FeMn3B2 (iron manganese boride) (space group Fmm2), +1% equibiaxial strain in (001)
functional: DFT (LDA)
V/N: 8.3 Å3/atom

TaTiCo intermetallic (space group Ima2)
functional: WC
calculated band-gap energy: 0.00 eV

tetragonal calcium tungstate
functional: DFT-PBEsol
elastic stiffness coefficient c44: 28.00 GPa
ν (Hill average): 0.342
vL (polycrystal): 4.395 km s⁻¹
transverse sound velocity vt of the polycrystalline aggregate: 2.152 km s⁻¹
Debye temperature from elastic constants: 307.2 K
lab value: C44 = 35.6 GPa (4.2 K, ultrasound velocities), Poisson's ratio = 0.299 (tetragonal, 293 K, Hill average of single-crystal elastic constants), longitudinal speed of sound = 4.553 km/s (tetragonal, 295 K, Hill average of measured adiabatic single-crystal elastic constants), transverse speed of sound = 2.472 km/s (tetragonal, 293 K, Hill average of measured adiabatic single-crystal elastic constants), Debye temperature = 348.1 K (tetragonal, 295 K, from elastic constants, Hill average of single-crystal elastic constants)

YTl2InCl6 (space group R3)
functional: DFT-PBEsol
lowest zone-center optical phonon frequency (negative if imaginary): 33.10 cm-1
mean electronic dielectric constant ε∞: 3.693
static refractive index n(0) averaged over directions: 1.922
Δn (ne − no): -0.039

PtPdSe4 (platinum palladium selenide) (space group C2/m), -1.5% equibiaxial strain in (100)
functional: mTASK
average DOS within approximately ±0.2 eV of the Fermi level: 0.241 states/eV per atom

Y2IrSi (yttrium iridium silicide) (space group Amm2), under uniaxial strain of -1% in the [001] direction
functional: PET-OMat-S (machine-learned potential)
lowest zone-center optical phonon frequency (negative if imaginary): 93.76 cm-1

Au2Tl2Se3S (space group Amm2)
functional: r²SCAN+SOC
average DOS within approximately ±0.2 eV of the Fermi level: 0.046 states/eV per atom

MgLa3O (magnesium lanthanum oxide) (space group Pm-3m)
functional: WC
calculated band-gap energy: 0.00 eV

As4Te4SeS (space group P2/m)
functional: r²SCAN+D3(BJ)
ΔEf: -0.05 eV/atom

ordered In0.75Ga0.25N (space group P-43m)
functional: hybrid DFT (HSE06)
remark: doubtful: it includes the strain energy of another functional's geometry
energy relative to the composition-weighted average of GaN and InN in their F-43m forms: 33.98 meV/atom

wurtzite indium antimonide, under uniaxial strain of +1.5% in the [0001] direction
functional: DFT-PBEsol
calculated band-gap energy: 0.00 eV
lab value: unstrained InSb (ZnS type, F-43m): band gap = 0.17 eV (298 K)

Mg2SiS4 (space group Fd-3m)
functional: DFT (r2SCAN)
lowest zone-center optical phonon frequency (negative if imaginary): 112.6 cm-1
mean electronic dielectric constant ε∞: 5.287
static refractive index n(0) averaged over directions: 2.299
Δn (ne − no): 0.000